DFT results

Sc3InN4 (space group P4/mmm), C_N (next to 1 In and 5 Sc), substitution level 1/16; r²SCAN; lattice parameter along the a axis 3.220 Å; unit-cell edge length c 9.105 Å; average of the 6 shortest interatomic distances from the doping site 2.289 Å; relative variation of the volume per atom 0.723 %
NbMo (space group Cmmm), (100) surface, 8.1 Å film; GGA-PBE; γ_surf 2.96 J m-2
TiNiGe2(100) surface (space group Pmn2_1), film thickness 7.7 Å; optB88-vdW; density of electronic states g(E) within roughly 0.2 eV on either side of the Fermi level 0.613 states/eV per atom
KYF4 (space group R-3m); SevenNet-l3i5 (machine-learned potential); bulk modulus K 49 GPa
ZrSiTe (space group P4/nmm); SevenNet-l3i5+D3(BJ) (machine-learned potential) (remark: doubtful: it relaxed to a cell whose proportions differ from the given one's by over 8%); atomic volume 20.3 A^3/atom [experiment: volume 21.58 Å³/atom (diffraction)]
TiGeSi(100) surface (space group C2/c), film thickness 10.6 Å; GGA-PBEsol; mean distance to the closest neighbouring atom 2.547 Å; geometric slab thickness excluding atomic radii 8.680 Å; shortest interatomic contact 2.520 Å
NbW2 (space group P-3m1); rVV10; calculated E_gap 0.00 eV
NaCl-type YSb(001) surface, film thickness 15.5 Å; GGA-PBE; γ_surf 0.53 J m-2
TiN (space group I4/mmm), N_i (q = 0), -1% biaxial strain in the (001) plane, 32-atom supercell; GGA-PBEsol; largest host-atom relaxation distance 0.642 Å
CdHgGa2Al2Te8 (space group C2); SevenNet-0 (machine-learned potential); atomic volume 33.6 A^3/atom
TaSi4C5 (space group R3m), V_C (q = 0) (site 2 of 5), 40-atom supercell; GGA-PBEsol; density of electronic states g(E) within roughly 0.4 eV on either side of the Fermi level 0.185 states/eV per atom
CoCuAl2 (space group P4/mmm); GGA-PBEsol; bulk modulus K 150 GPa
AgNiSn2 (space group P-3m1), (10-10) surface, 14.3 Å film; GGA-PBE (remark: doubtful: the k-mesh, or the interpolation on it, may be too coarse); density of electronic states g(E) within roughly 0.2 eV on either side of the Fermi level 0.558 states/eV per atom
Y3ScAl2N6 (space group C2); HSE (remark: doubtful: it includes the strain energy of another functional's geometry); ΔE_mix vs. Immm Sc2AlN3 and Immm Y2AlN3 21.86 meV per atom
Nb2Se3(010) surface (space group P2_1/m), film thickness 5.2 Å; r2SCAN+D3(BJ)-ATM; CBM depth below vacuum 4.48 eV
ThSiO4, (110)-oriented slab, film thickness ~13 Å; HSE; calculated E_gap 5.92 eV
YAlSi(100) surface (space group Cmcm), film thickness 4.0 Å; r²SCAN (remark: doubtful: it includes the strain energy of another functional's geometry); γ_surf 1.33 J m-2
L12 Ni3Pd (space group Pm-3m), Pd_Ni (q = 0), 32-atom supercell; GGA-PBE; density of electronic states g(E) within roughly 0.4 eV on either side of the Fermi level 1.512 states/eV per atom; degree of spin polarisation around E_F -65.45 %; total spin moment per cell 19.04 μ_B; maximum local spin moment 0.754 μ_B
La2AgCuSi2 (space group P-6m2); RPBE (remark: doubtful: it includes the strain energy of another functional's geometry); enthalpy of formation -0.49 eV/atom
In4N3Cl3(010) surface (space group Cm), film thickness 7.6 Å; r2SCAN+rVV10; CBM depth below vacuum 5.21 eV
TaNbSe2Te2, 2D slab; GGA-PBE (remark: doubtful); work function φ 5.09 eV
CoNiSi2 (space group Pmc21), (010) surface, 17.2 Å film; GGA-PBE; work function φ 3.89 eV
Heusler Ru2TiSn(110) surface (space group Fm-3m), film thickness 8.8 Å; LDA (remark: doubtful: it includes the strain energy of another functional's geometry); γ_surf 2.44 J m-2
LiBaGaP2 (space group I-4m2), (100) surface, 6.0 Å film; GGA-PBEsol; mean distance to the closest neighbouring atom 2.532 Å; geometric slab thickness excluding atomic radii 4.855 Å; shortest interatomic contact 2.300 Å
RhO2 (space group P42/mnm), (100) surface, 4.5 Å film; LDA (remark: doubtful: it includes the strain energy of another functional's geometry); γ_surf 1.99 J m-2
1T-CrTe2, 2D slab, layer count 3; LDA; magnetic moment per atom 0.79 μB/atom
PbTiO3 (space group Pm), Bi_Pb, substitution level 1/6; GGA-PBE (remark: doubtful); total spin moment per cell 0.335 μ_B; maximum local spin moment 0.065 μ_B
Fe (space group Fm-3m), Fe_i (q = 0), 27-atom host supercell, chemical potentials taken from the elemental phases; MEAM (force field); defect formation enthalpy ΔH_f 5.52 eV
LiBaP (space group P-62m), Se substituting for P (next to 6 Ba and 3 Li), 16.7% Se; BLYP+D3 (remark: doubtful); total spin moment per cell 0.025 μ_B; maximum local spin moment 0.003 μ_B
Ga2NAs (space group P3m1); GGA-PBEsol; lattice parameter along the a axis 3.572 Å; unit-cell edge length c 6.028 Å; mass density 5.693 g/cm^3; mean distance to the closest neighbouring atom 2.092 Å; shortest interatomic contact 1.951 Å
RuCoAl2 (space group Fm-3m), Sn_Al, substitution level 1/16; GGA-PBEsol (remark: doubtful); density of electronic states g(E) within roughly 0.4 eV on either side of the Fermi level 0.441 states/eV per atom
SrB6 (space group Pm-3m), V_B (q = 0), 56-atom supercell; r²SCAN (remark: doubtful: the moment doesn't fit the electron count, so bands are partly filled on this k-mesh); calculated gap between the highest occupied and lowest unoccupied levels 0.000 eV